First-principles data

## tetragonal HfSnSi₂O₈ (#119), (001)-plane biaxial strain: -1%
DFT-PBEsol results
average volume per atom: 11 Å³/atom

## ZrTi6N7 (R-3m)
r2SCAN+rVV10 results
average volume per atom: 10 Å³/atom

## cubic perovskite BaNbO₃ (#221), [110] axis strained uniaxially by +0.75%
DFT (r2SCAN) results
average volume per atom: 14 Å³/atom
lab value: unstrained BaNbO3 (Pm-3m): volume = 13.18 Å³/atom (diffraction)

## Hf3ZrS5Se3 (Pm), +3% uniaxial strain along [100]
DFT (LDA) results
average volume per atom: 22 Å³/atom

## rhombohedral In₃Ga₂Sb₅ (#160), (0001)-plane biaxial strain: -1%
DFT (LDA) results
average volume per atom: 31 Å³/atom

## tetragonal Lu₂NbVO₈ (#82)
SevenNet-0 (machine-learned potential) results
average volume per atom: 12 Å³/atom

## monoclinic CoNiAl₂ (#4)
PET-OMat-S (machine-learned potential) results
average volume per atom: 12 Å³/atom

## B2 TiRu (Pm-3m)
DFT-PBEsol results
average volume per atom: 14 Å³/atom
lab value: volume = 14.42 Å³/atom (diffraction)